1. In2SeS in P21/m: HSE06+D3(BJ) computed Eg 1.40 eV
2. Mg3Pd4Al2 in P-3m1: hybrid DFT (HSE06) computed Eg 0.00 eV
3. V5Pd2 in I4/mmm: DFT (r2SCAN) density of electronic states g(E) within roughly 0.2 eV on either side of the Fermi level 0.945 states/eV per atom
4. LuClAt2 in R3m: PET-MAD-S 1.6+D3(BJ) (machine-learned potential) softest optical mode frequency at q = 0 (negative if unstable) 45.22 1/cm
5. Co3Ga in Fm-3m: MACE-MPA-0 (machine-learned potential) shear modulus (VRH average) 62.39 GPa, E_VRH 169.4 GPa, elastic tensor component C11 223.1 GPa, elastic tensor component C12 186.7 GPa, elastic tensor component C44 132.9 GPa, ν_VRH 0.358
6. MnPtCoGe in F-43m: MACE-MPA-0 (machine-learned potential) softest optical mode frequency at q = 0 (negative if unstable) 115.4 1/cm
7. CsOsF6 (cesium hexafluoroosmate(V)) in R-3m: OFR2 (remark: doubtful) CBM effective mass 5.73 mₑ
8. SrMg2NiF8 in P2/m: DFT (r2SCAN) maximum local spin moment 1.774 Bohr magnetons
9. TaW2Cu in Fm-3m: EAM (force field) polycrystalline longitudinal elastic wave velocity vl 4.704 km/s, aggregate shear-wave velocity VS 2.482 km/s, Debye characteristic temperature from elastic data 331.2 K
10. Bi3S3O2 in I4/mmm, at 4 GPa: HSE06+D3 average volume per atom 19.4 Å^3/atom [measured: Bi3S3O2 (I4/mmm) at ambient pressure: volume 20.31 Å³/atom (diffraction)]
11. CoAlSn in I4mm: hybrid DFT (HSE06) computed Eg 0.00 eV
12. MoIrCo6 in P4/mmm: DFT (PBEsol) density of electronic states g(E) within roughly 0.2 eV on either side of the Fermi level 1.360 states/eV per atom, maximum local spin moment 1.067 Bohr magnetons
13. Hf3Ti3CoSeS in P-6: DFT-LDA density of electronic states g(E) within roughly 0.2 eV on either side of the Fermi level 0.619 states/eV per atom
14. W2B (ditungsten boride) in I4/mcm, at 3 GPa: r2SCAN+SOC density of electronic states g(E) within roughly 0.2 eV on either side of the Fermi level 0.516 states/eV per atom
15. SrGeF6 (strontium hexafluorogermanate) in R-3: hybrid DFT (HSE06) enthalpy of formation -3.22 eV per atom
16. BaMoPO6 in P312: DFT (r2SCAN) computed Eg 1.00 eV
17. AlGa3S4Cl4 in Cm: r2SCAN+D3(BJ) (remark: doubtful) hole conductivity effective mass (directional harmonic mean) 1.818 mₑ
18. Mn3CdO4 in R-3m: LDA+U magnetic moment per atom 0.00 μ_B/atom
19. Ru3Co2Al5 in P2/m: DFT (r2SCAN) reflectance R at λ = 589 nm 44.31 %, n(589 nm) 2.671, n(193 nm) 2.545, optical constant k at λ = 193 nm 1.568
20. Sr2NiH4 in I4/mmm: DFT (r2SCAN) average volume per atom 14.4 Å^3/atom
21. YAgCd in C2/m: hybrid DFT (HSE06) (remark: doubtful: it relaxed to a cell whose proportions differ from the given one's by over 8%) density of electronic states g(E) within roughly 0.2 eV on either side of the Fermi level 0.464 states/eV per atom, shear modulus (VRH average) 19.77 GPa, E_VRH 53.82 GPa, ν_VRH 0.361, polycrystalline longitudinal elastic wave velocity vl 3.528 km/s, aggregate shear-wave velocity VS 1.646 km/s
22. Zr2TiCo3Cu6 in Cmmm: r2SCAN+rVV10 (remark: doubtful: it includes the strain energy of another functional's geometry) enthalpy of formation -0.09 eV per atom
23. ZrPd5Ga in P4/mmm: r2SCAN+SOC computed Eg 0.00 eV
24. Nb8Au in I4/mmm, -2% biaxial strain in the (001) plane: PET-OMAD-S (machine-learned potential) average volume per atom 17.2 Å^3/atom
25. MnGa2SbO8 in Cmmm: DFT (r2SCAN) density of electronic states g(E) within roughly 0.4 eV on either side of the Fermi level 0.264 states/eV per atom, spin polarization near the Fermi level 73.76 %, maximum local spin moment 2.432 Bohr magnetons
26. perovskite strontium ferrate(IV), +2% biaxial strain in the (111) plane: PBEsol+DMFT long-time d-shell moment in the paramagnet (maximum over sites) 3.750 Bohr magnetons, largest instantaneous d-shell moment m_inst 3.912 Bohr magnetons
27. Ti5Al2C2N in R-3m: PET-OMat-S (machine-learned potential) enthalpy of formation -0.96 eV per atom
28. LiTaS3 in Pnma: DFT (PBEsol) (remark: without LO-TO splitting) highest phonon wavenumber at q = 0 (without LO–TO splitting) 464 1/cm
29. magnetite (Fe3O4) in Fd-3m, +4.5% shear strain between [110] and [001]: DFT (r2SCAN) maximum local spin moment 3.822 Bohr magnetons [measured: unstrained Fe3O4 (Fd-3m): ordered moment 3.6 μB (single crystal, for Fe, 298 K, B (octahedral) site, possibly 1.2% Ti, room temperature uncertain)]
30. LiSrHfNbO6 in F-43m: WC (remark: doubtful) hole conductivity effective mass (directional harmonic mean) 1.457 mₑ
31. ordered Ga0.8Al0.2P in I-4m2, at 4.5 GPa: DFT (r2SCAN) average volume per atom 19.4 Å^3/atom
32. ZrPb in Cmcm: DFT (r2SCAN) density of electronic states g(E) within roughly 0.2 eV on either side of the Fermi level 0.505 states/eV per atom, average Fermi velocity 3.321 10⁵ m/s